Computed values

cubic Sr2RuAlO6 (Fm-3m, no. 225)
functional: BEEF-vdW
remark: not the ground state
largest spin moment on one atom: 1.861 μB

VF4 (P21/c), spins alternating (001) planes
functional: DFT-LDA
largest spin moment on one atom: 0.859 μB

trigonal CsMnVF6 (P312, no. 149)
functional: r²SCAN
largest spin moment on one atom: 4.600 μB

alpha-MnMoO4-type CrVO4 (C2/m)
functional: r²SCAN
largest spin moment on one atom: 2.780 μB
expt.: CrVO4 (Cmcm): ordered moment 2.1 μB (powder, for Cr, 4.2 K, low-resolution neutron diffraction)

cubic Ca6Fe2O (Fm-3m, no. 225)
functional: HSE
largest spin moment on one atom: 3.216 μB

rhombohedral BaOsF6 (R-3m, no. 166), 5 GPa
functional: r2SCAN+D3(BJ)-ATM
remark: doubtful: the result may have an error that comes from the set-up or the analysis
largest spin moment on one atom: 1.196 μB

MnZrF6 (R-3)
functional: mBEEF
largest spin moment on one atom: 4.665 μB

rhombohedral NiGeO3 (R-3, no. 148)
functional: GGA-PBEsol
largest spin moment on one atom: 1.531 μB
hole mass (harmonic mean over directions): 3.969 m_e

trigonal Li3GdSb2 (P-3m1, no. 164), at the lattice parameters of Li3AcSb2
functional: r²SCAN
largest spin moment on one atom: 6.801 μB

rhombohedral MgFeCl6 (R-3, no. 148)
functional: BLYP
largest spin moment on one atom: 3.262 μB

tetragonal Cs2NiF5 (P4/mmm, no. 123)
functional: WC
largest spin moment on one atom: 0.620 μB

layered perovskite Rb2NiF4, parallel spin alignment
functional: WC
largest spin moment on one atom: 1.691 μB

triclinic Ba2MnNiAs2N (P1, no. 1), up-up-down spin configuration
functional: HISS
largest spin moment on one atom: 2.845 μB

rhombohedral CsCrTe2 (R3m, no. 160)
functional: MGGAC
largest spin moment on one atom: 3.304 μB

HgIrF6 (R-3)
functional: r²SCAN
largest spin moment on one atom: 0.601 μB

NiTa2O6 (Cmmm)
functional: LDA+U
remark: not the ground state
largest spin moment on one atom: 1.770 μB
expt.: NiTa2O6 (tri-rutile, P42/mnm): ordered moment 1.93 μB (for Ni, 2 K, neutron powder diffraction)